* W6PoSe5S6 (C2/m, No. 12): HSE theoretical band gap 0.8 eV
* Rb2CdSnS4 (C2/c, No. 15), (001) surface plane: r²SCAN E_surf 0.2 J/m²
* Hf13Mo3N16 (Pm-3m, No. 221), V_N^×: r²SCAN change in total supercell magnetisation on introducing a vacancy 0.00 Bohr magnetons
* CaMn(BO3)2 (R-3, No. 148): HSE theoretical direct gap Eg^dir 3.97 eV
* MnAlSi (I4mm), (103) surface, no spin: r²SCAN (remark: may be polar) E_surf 2.4 J/m²
* Rb2Ba2HfNb2O10 (Cmcm, No. 63): r²SCAN cell volume per atom 15 Å3/atom
* β-CuI (P-3m1, No. 164): r²SCAN compression modulus 17 GPa [measured: CuI (F-43m): bulk modulus = 36.6 GPa (powder, high-pressure neutron diffraction)]
* Bi4W2TeO15 (C2/c, No. 15), V_O^×, O-rich: r²SCANh ΔEf 1.6 eV
* ordered In1.5Ga0.5O3 (R-3, No. 148), Au_i: a hydrogen-like model (on r²SCAN's band mass) (remark: a hydrogen-like estimate) donor level below the CBM 0.02 eV
* Ge2SiN4 (P21/m), (101) surface: r²SCAN (remark: may be polar) E_surf 2.7 J/m²
* Mg2PdO4 (Cm, No. 8): r²SCAN ΔEf -1.9 eV per atom
* VNi5Ge3 (P63/mcm): r²SCAN ΔEf -0.3 eV per atom
* ScMn6Sn7 (Cm): r²SCAN cell volume per atom 20 Å3/atom
* YAlSi2 (P-3m1, No. 164): r²SCAN net magnetic moment μ 0.0 μ_B/atom
* NaBiV2O8 (C2/m, No. 12): r²SCAN+U compression modulus 37 GPa
* La2Si2O7 (P21/c): HSE theoretical band gap 6.5 eV
* TlAsO2 (Pbcm): r²SCAN+rVV10 cell volume per atom 18 Å3/atom
* Ga2Te3 (C2221, No. 20), (310) surface plane: r²SCAN+rVV10 VBM depth below vacuum 5.4 eV
* Li3GeTeSe2 (P21/c, No. 14): HSE theoretical direct gap Eg^dir 2.00 eV, theoretical band gap with SOC 1.97 eV
* GaTi17O36 (Cmmm, No. 65): r²SCAN mass density 4.32 g/cc, ΔE vs. competing phases 35 meV per atom
* NaLiMgSnSe4 (P21, No. 4), (10-1) surface plane: r²SCAN+rVV10 E_surf 0.4 J/m²
* Hf4Ge2N3 (P-3m1, No. 164), (0001) surface plane: r²SCAN E_surf 1.3 J/m²
* LiAl5Sb5I (Pmn21, No. 31): r²SCAN+rVV10 net magnetic moment μ 0.0 μ_B/atom
* Mo2GaSi3 (P4mm, No. 99): r²SCAN cell volume per atom 14 Å3/atom